First-principles data

Mn2NiSn [Ama2] / PBEsol / net magnetic moment: 1.19 μB/atom; vs experiment: Mn2NiSn (alloy, Fm-3m): saturation moment per atom 0.7 μB (3 K, SQUID M(H) extrapolated from 7 T to zero field)